crystal	symmetry	case	theory	remark	result	experiment
hcp cobalt metal	#194	under uniaxial strain of -1.6% in the [1-100] direction	PBEsol+SOC	-	density of states within about 0.2 eV of the Fermi energy 0.861 states/eV per atom; largest atomic spin magnetic moment 1.550 Bohr magnetons; largest orbital moment magnitude on any atom 0.066 Bohr magnetons	unstrained Co (P63/mmc): ordered moment 1.71 μB (powder, for Co)
ordered In0.75Ga0.25Se	#156	under uniaxial strain of -0.8% in the [11-20] direction	rev-vdW-DF2	-	energy relative to the unstrained structure 0.356 meV atom⁻¹; axial stress under uniaxial loading (tensile positive) -0.469 GPa	-
Ru3FeSc2C2P2	#8	(100) biaxial strain, ε = +0.8%	DFT-PBEsol	-	density of states within about 0.2 eV of the Fermi energy 0.394 states/eV per atom; energy relative to the unstrained structure 1.262 meV atom⁻¹; mean in-plane stress (negative in compression) 2.102 GPa	-
PbMg2Cl6	#162	-	DFT (LDA)	doubtful	directionally averaged hole effective mass (harmonic mean) 1.352 mₑ	-
TiCl2 (titanium(II) chloride)	#42	(010) biaxial strain, ε = -0.5%	OFR2	doubtful	directionally averaged hole effective mass (harmonic mean) 0.891 mₑ	-
ordered InBr0.8I0.2	#12	strained +2.4% in shear between [001] and [010]	DFT-r2SCAN	-	energy relative to the unstrained structure 0.759 meV atom⁻¹; shearing stress 0.271 GPa	-
ZrW3S6Te2	#44	-	HSE06+D3(BJ)	-	E_f -0.9 eV/atom	-
chalcopyrite zinc tin diphosphide	#122	(110) biaxial strain, ε = +1%	DFT-HSE06	-	computed band gap E_g 1.6 eV	unstrained ZnSnP2 (I-42d): band gap 1.66 eV (298 K, direct)
Cd3PCl3	Pm	-	DFT-r2SCAN	-	transverse wave speed c_T in a polycrystalline solid 1.313 km/s; Debye temperature from elastic constants 140.4 K	-
Mn4Se3S	P-43m	on the lattice of Mg4Se3S	DFT-HSE06	doubtful	computed band gap E_g 1.7 eV	-
InKP2S7	#5	pressure: 0.5 GPa	DFT (LDA)	doubtful	directionally averaged hole effective mass (harmonic mean) 1.067 mₑ	-
Zn3Ni7	#12	ferromagnetic	DFT-PBEsol	-	magnetic moment per atom 0.2 μB/atom	-
MnSc2GeO6	#146	-	DFT-PBEsol	-	cell volume per atom 11 Å^3/atom	-
Sn4PtNiFe2V4	#82	-	DFT-PBEsol	-	cell volume per atom 17 Å^3/atom	-
SnCaSeO6	#149	-	SevenNet-l3i5 (machine-learned potential)	-	G_VRH 45.01 GPa; Young's modulus (Voigt–Reuss–Hill average) 117.2 GPa; C11 220.1 GPa; C12 108.7 GPa; C13 52.24 GPa; C33 107.6 GPa	-
PbCuLa	#186	(10-10) biaxial strain, ε = -1.5%	DFT-r2SCAN	-	cell volume per atom 25 Å^3/atom	-
CaBa2Se3	#164	-	DFT-r2SCAN	-	Debye temperature from elastic constants 240.4 K	-
CO2	P42/mnm	at 0.5 GPa	r²SCAN+D3(BJ)	without LO-TO splitting	top zone-centre optical mode 2372 1/cm	CO2 (alpha-CO2 (cubic), Pa-3): highest zone-centre phonon 2344 cm⁻¹ (film, 65 K, infrared transmission spectroscopy)
rhombohedral indium(II) selenide	-	under uniaxial strain of -2% in the [1-100] direction	r²SCAN+D3(BJ)	-	computed band gap E_g 0.9 eV	unstrained InSe (rhombohedral, R3m): band gap 1.32 eV (indirect)
ZnPb4Se2Te3	#107	-	GFN1-xTB (tight binding)	-	lowest zone-center optical phonon frequency (negative if imaginary) -53.82 1/cm	-
Rh3CaGe2	#191	-	DFT-HSE06	doubtful: differences from other cells or methods may come from unequal k-meshes, smearings or other settings	density of states within about 0.2 eV of the Fermi energy 0.309 states/eV per atom	-
Al4CuCo3	#47	-	DFT-PBEsol	-	cell volume per atom 12 Å^3/atom	-
VCa2O4	#139	-	optB86b-vdW	-	density of states within about 0.2 eV of the Fermi energy 0.319 states/eV per atom; degree of spin polarisation around E_F 81.32 %; largest atomic spin magnetic moment 0.687 Bohr magnetons	-
BiAg3O4	#38	-	DFT-PBEsol	-	E_f -0.3 eV/atom	-